Computed values

formula & space group & system & functional & remark & result & measured \\
\hline
Mg₂Sc₂Cu & I4/mmm, No. 139 & - & hybrid DFT (HSE06) & doubtful: it includes the strain energy of another functional's geometry & ΔEf -0.1 eV per atom & - \\
PtPdPb4 & P4/mmm & - & PET-OMat-S (machine-learned potential) & without LO-TO splitting & maximum zone-center phonon frequency (no LO-TO splitting) 109 cm⁻¹ & - \\
MoReS₂Te₂ & Imm2, No. 44 & under biaxial strain of -0.8% in the (001) plane & DFT (r2SCAN) & - & density of states within about 0.4 eV of the Fermi energy 0.391 states/eV per atom; ΔE vs. the undeformed cell 0.933 meV per atom; avg. in-plane stress (+ = tension) -0.801 GPa & - \\
MgHfN₂ & P3m1, No. 156 & under biaxial strain of -0.5% in the (112̄0) plane & DFT-PBEsol & - & atomic volume 12 Å3/atom & - \\
CaInVF₆ & P312, No. 149 & uniaxial strain ε = -1% along [0001] & PET-OMat-S (machine-learned potential) & - & ΔE vs. the undeformed cell 0.111 meV per atom; uniaxial stress (tension positive) -0.185 GPa & - \\
KAlTe2 & P42/m & -1.5% biaxial strain in the (001) plane & hybrid DFT (HSE06) & - & strain perpendicular to the (001) plane 0.323 % & - \\
Pb₅SnTe₆ & C2/m, No. 12 & - & MACE-MPA-0 (machine-learned potential) & - & lowest zone-center optical phonon frequency (negative if imaginary) 24.78 cm⁻¹ & - \\
Al2P2SnO8 & P-3 & - & r²SCAN+rVV10 & - & atomic volume 17 Å3/atom & - \\
Ba2TiSnO6 & Fm-3m & - & HSEsol & - & calculated Eg^dir 4.464 eV & - \\
CdHgZn2Te4 & Pm & +1.2% biaxial strain in the (001) plane & hybrid DFT (HSE06) & - & calculated Eg^dir 1.099 eV; harmonic mean of the directional hole effective masses 0.226 m₀; ΔE vs. the undeformed cell 1.943 meV per atom; avg. in-plane stress (+ = tension) 0.906 GPa & - \\
UCuP₂ & I4/mmm, No. 139 & - & DFT-PBEsol & - & atomic volume 16 Å3/atom & - \\
NbMnRuGa & F4̄3m, No. 216 & - & DFT (LDA) & - & atomic volume 13 Å3/atom & - \\
RbFeO6I & P312 & at 20 GPa & HLE17 & - & largest atomic spin magnetic moment 1.869 Bohr magnetons & - \\
CoIrAl & F4̄3m, No. 216 & - & DFT (r2SCAN) & - & density of states within about 0.2 eV of the Fermi energy 0.592 states/eV per atom; mean Fermi velocity ⟨vF⟩ 3.096 10⁵ m/s; spin polarization near EF -56.24 %; largest atomic spin magnetic moment 2.129 Bohr magnetons & - \\
C₂₈H₂₄N₂O₄S₄ & P1̄, No. 2 & - & r²SCAN+rVV10 & - & atomic volume 10 Å3/atom & volume = 10.78 Å³/atom (296 K, diffraction) \\
Ti2Rh2Co2ZnAl & P-4m2 & P-4m2 order with 33% unlike pairs & DFT (r2SCAN) & - & atomic volume 13 Å3/atom & - \\